Simulation summary

## GeSbTe3 [P21/m]
rVV10 results
atomic volume: 31.6 Å³/atom

## tetragonal silver indium diselenide
r2SCAN meta-GGA results
atomic volume: 28.1 Å³/atom
measured: volume = 27.27 Å³/atom (diffraction)

## monoclinic Al$_2$Mg$_3$SiO$_8$ [#8]
r2SCAN meta-GGA results
atomic volume: 9.9 Å³/atom

## tetragonal Ga$_2$AuRh$_4$Fe [#123]
HSE12s results
remark: doubtful: it relaxed to a cell whose proportions differ from the given one's by over 8%
atomic volume: 14.0 Å³/atom

## NiWP2 [P63/mmc]
PET-OMat-S (machine-learned potential) results
atomic volume: 13.7 Å³/atom

## rhombohedral Pd$_3$RhAs$_8$ [#148]
r2SCAN meta-GGA results
atomic volume: 18.1 Å³/atom

## orthorhombic NiCuCa$_2$Si$_4$ [#44]
PET-OMat-S (machine-learned potential) results
atomic volume: 18.1 Å³/atom

## tetragonal AuRhMg$_2$ [#123]
MACE-MPA-0 (machine-learned potential) results
atomic volume: 16.4 Å³/atom

## tetragonal GaAlNi$_2$Y$_4$ [#123]
r2SCAN meta-GGA results
atomic volume: 21.2 Å³/atom

## cubic cobalt diselenide
r2SCAN meta-GGA results
atomic volume: 16.3 Å³/atom
measured: volume = 16.76 Å³/atom (diffraction)

## rhombohedral AgCu$_2$Sn$_3$ [#167]
HSEsol results
atomic volume: 19.7 Å³/atom

## rhombohedral Y$_2$O$_3$ (yttria) [#167]
MACE-MPA-0 (machine-learned potential) results
atomic volume: 14.9 Å³/atom
measured: Y2O3 (Ia-3): volume = 14.87 Å³/atom (diffraction)

## tetragonal ordered Ta$_2$W$_{0.5}$Mo$_{2.5}$ [#123]
MACE-MPA-0 (machine-learned potential) results
atomic volume: 16.7 Å³/atom

## orthorhombic CdZn$_3$SSe$_2$Te [#46]
Stillinger-Weber (force field) results
atomic volume: 24.7 Å³/atom

## tetragonal B$_5$N$_4$P [#82]
HSE06 hybrid DFT results
atomic volume: 6.9 Å³/atom

## orthorhombic TaYN$_2$O [#46]
DFT-LDA results
atomic volume: 12.0 Å³/atom

## orthorhombic Al$_2$Ga$_2$PAs$_3$ [#25]
PET-OMat-S (machine-learned potential) results
atomic volume: 22.9 Å³/atom

## Hf2S [Cmcm]
PET-OMat-S (machine-learned potential) results
atomic volume: 19.5 Å³/atom

## monoclinic Ga$_3$Al$_5$P$_4$As$_4$ [#8]
DFT (PBEsol) results
atomic volume: 22.0 Å³/atom

## monoclinic HgAu$_2$SiSTeSe$_2$ [#8]
DFT (PBEsol) results
atomic volume: 24.7 Å³/atom

## rhombohedral SnGeSeTe [#160]
SevenNet-l3i5 (machine-learned potential) results
atomic volume: 28.6 Å³/atom

## orthorhombic Pt$_3$La$_3$P$_2$ [#63]
DFT (PBEsol) results
atomic volume: 21.9 Å³/atom

## rhombohedral InSbSnS [#160]
r2SCAN meta-GGA results
atomic volume: 30.9 Å³/atom

## Fe12PdPt3 [Im-3m]
MACE-MPA-0 (machine-learned potential) results
atomic volume: 13.1 Å³/atom

## tetragonal InMgCa$_2$O [#123]
DFT (PBEsol) results
atomic volume: 20.3 Å³/atom

## Pd2Au5Ag2 [C2/m]
DFT (PBEsol) results
atomic volume: 16.3 Å³/atom

## NbRu2Zn [Immm]
HSE06 hybrid DFT results
atomic volume: 14.4 Å³/atom

## hexagonal Zn$_4$Mg$_4$Co [#174]
PET-OMat-S (machine-learned potential) results
atomic volume: 17.1 Å³/atom

## tetragonal ordered Mg$_{0.8}$Zn$_{0.2}$In [#123]
DFT (PBEsol) results
atomic volume: 21.9 Å³/atom

## rhombohedral W$_4$C$_3$ [#166]
r2SCAN+rVV10 results
atomic volume: 11.2 Å³/atom

## HfZrAg [I4mm]
DFT (PBEsol) results
atomic volume: 20.3 Å³/atom

## tetragonal Pd$_2$BaP$_4$ [#139]
r2SCAN-L results
atomic volume: 20.2 Å³/atom